orthorhombic molybdenum monophosphide in Pnma, no. 62
functional: DFT-PBEsol
average volume per atom: 14.2 Å^3/atom
measured: MoP (P-6m2): volume 14.35 Å³/atom (diffraction)

orthorhombic TaNb3As2P2 in Pmm2, no. 25, under biaxial strain of -2.4% in the (001) plane
functional: DFT-PBEsol
average volume per atom: 15.9 Å^3/atom

trigonal MoReS4 (molybdenum rhenium sulfide) in P-3m1, no. 164, pressurized to 2 GPa
functional: PBE+D3(BJ)
average volume per atom: 16.4 Å^3/atom

TaNbP2 in Imm2
functional: PET-MAD-S 1.6+D3(BJ) (machine-learned potential)
average volume per atom: 15.6 Å^3/atom

α-cristobalite GeO2 in P41212
functional: RPBE
average volume per atom: 16.1 Å^3/atom
measured: GeO2 (P42/mnm): volume 9.21 Å³/atom (diffraction)

rhombohedral carbon in R-3m, no. 166
functional: GFN1-xTB (tight binding)
average volume per atom: 8.7 Å^3/atom
measured: C (Fd-3m): volume 5.67 Å³/atom (313 K, diffraction)

monoclinic La5Si5I3 in C2/m, no. 12, under biaxial strain of -1% in the (001) plane
functional: DFT-PBEsol
average volume per atom: 27.9 Å^3/atom

tetragonal CuIn4 intermetallic in I4/mmm, no. 139, uniaxial strain ε = -1.5% along [100]
functional: PET-OMAD-S (machine-learned potential)
average volume per atom: 22.0 Å^3/atom

orthorhombic CsGaOSe in Pmm2, no. 25
functional: WC
average volume per atom: 25.3 Å^3/atom

Zn6MoWN8 in Pm, +1% biaxial strain in the (010) plane
functional: DFT-r2SCAN
average volume per atom: 12.3 Å^3/atom

In3P2As in Cm
functional: MACE-MPA-0 (machine-learned potential)
average volume per atom: 27.6 Å^3/atom

tetragonal Hf2NS in P4/mmm, no. 123
functional: PET-MAD-S 1.6 (machine-learned potential)
average volume per atom: 14.3 Å^3/atom

Pt7Sb in Fm-3m
functional: DFT-PBE
average volume per atom: 16.2 Å^3/atom

trigonal Ge2BiInS5 in P3m1, no. 156
functional: DFT (LDA)
average volume per atom: 20.8 Å^3/atom

orthorhombic ordered Mo5Ge1.5Si1.5 in Fmm2, no. 42, uniaxial strain ε = -1.6% along [100]
functional: DFT-PBE
average volume per atom: 14.7 Å^3/atom

tetragonal Ba2TiSnO6 (barium titanium tin oxide) in P4mm, no. 99, uniaxial strain ε = -1.5% along [110]
functional: rigid-ion Morse (force field)
remark: doubtful
average volume per atom: 13.3 Å^3/atom

Li2HfWO6 in P4/m
functional: DFT-PBEsol
average volume per atom: 11.5 Å^3/atom

monoclinic PbCd4Se5 (lead cadmium selenide) in C2/m, no. 12
functional: DFT-r2SCAN
average volume per atom: 24.1 Å^3/atom

tetragonal K2Cr4O9 (potassium chromium oxide) in P42/m, no. 84
functional: PBE+U
average volume per atom: 16.1 Å^3/atom

trigonal InGa5P5As in P3m1, no. 156
functional: GFN1-xTB (tight binding)
average volume per atom: 23.1 Å^3/atom

hexagonal ordered Ge0.5Si0.5O2 in P-6m2, no. 187, pressurized to 8 GPa
functional: DFT-PBEsol
average volume per atom: 18.3 Å^3/atom

hcp zinc metal, under biaxial strain of +2.25% in the (11-20) plane
functional: DFT (LDA)
average volume per atom: 14.1 Å^3/atom
measured: unstrained Zn (P63/mmc): volume 15.21 Å³/atom (diffraction)

orthorhombic Si2GeO6 in C222, no. 21, uniaxial strain ε = -2% along [100]
functional: rigid-ion Morse (force field)
average volume per atom: 14.8 Å^3/atom

SnGeO4 in I41/a
functional: MACE-MPA-0 (machine-learned potential)
average volume per atom: 10.7 Å^3/atom